We ran r2SCAN+D3(BJ) on In2Ga6Se5S3 [P3m1] and found that its lattice parameter a is 3.748 Å, its c-axis lattice parameter is 32.21 Å, its calculated density is 4.827 g/cm^3, its mean distance to the closest neighbouring atom is 2.456 Å, its shortest Ga–X distance (X in the first shell) is 2.379 Å and its longest Ga–neighbour distance in the first coordination sphere is 2.611 Å.

When ZrMo2 Laves phase is calculated with PBE, the lattice parameter a is 7.605 Å, the calculated density is 8.550 g/cm^3 and the mean distance to the closest neighbouring atom is 2.844 Å. Experimentally, ZrMo2 (Fd-3m) has a = 7.588 Å (diffraction) and a density of 8605 kg/m³ (C15 Laves, polycrystal, X-ray density).

When Mg4AuBi2Sb3 [Pm] is calculated with PBE, the lattice parameter a is 7.433 Å, the unit-cell parameter b is 4.770 Å, the c-axis lattice parameter is 8.745 Å, the calculated density is 5.783 g/cm^3, the mean distance to the closest neighbouring atom is 2.828 Å and the conventional unit-cell parameter β is 93.92 °.

When Sr2Zr2P3Cl3 [Amm2] is calculated with PBE, the lattice parameter a is 6.163 Å, the unit-cell parameter b is 6.225 Å, the c-axis lattice parameter is 13.08 Å, the calculated density is 3.686 g/cm^3 and the mean distance to the closest neighbouring atom is 2.672 Å.

When Hf2Nb [P-3m1] (at a pressure of 1 GPa) is calculated with PBE, the lattice parameter a is 3.206 Å, the c-axis lattice parameter is 14.22 Å, the calculated density is 11.80 g/cm^3, the mean distance to the closest neighbouring atom is 2.934 Å, the shortest Hf–X distance (X in the first shell) is 2.974 Å and the longest Hf–neighbour distance in the first coordination sphere is 3.206 Å.

When Al2PAs [R3m] (-0.5% biaxial strain in the (0001) plane) is calculated with PBEsol, the lattice parameter a is 3.922 Å, the c-axis lattice parameter is 19.37 Å, the calculated density is 3.087 g/cm^3, the mean distance to the closest neighbouring atom is 2.389 Å, the shortest As–X distance (X in the first shell) is 2.426 Å and the longest As–neighbour distance in the first coordination sphere is 2.455 Å.

We ran PBEsol on HfGeSi4O12 [C2] (at a pressure of 6 GPa) (remark: doubtful) and found that its lattice parameter a is 8.396 Å and its longest O–neighbour distance in the first coordination sphere is 1.755 Å.

We ran PBEsol on Zn2Ga3AlO8 [R-3m] (-1.5% biaxial strain in the (0001) plane) and found that its lattice parameter a is 5.789 Å, its c-axis lattice parameter is 14.42 Å, its calculated density is 5.888 g/cm^3, its mean distance to the closest neighbouring atom is 1.941 Å, its shortest Zn–X distance (X in the first shell) is 1.949 Å and its longest Zn–neighbour distance in the first coordination sphere is 1.958 Å.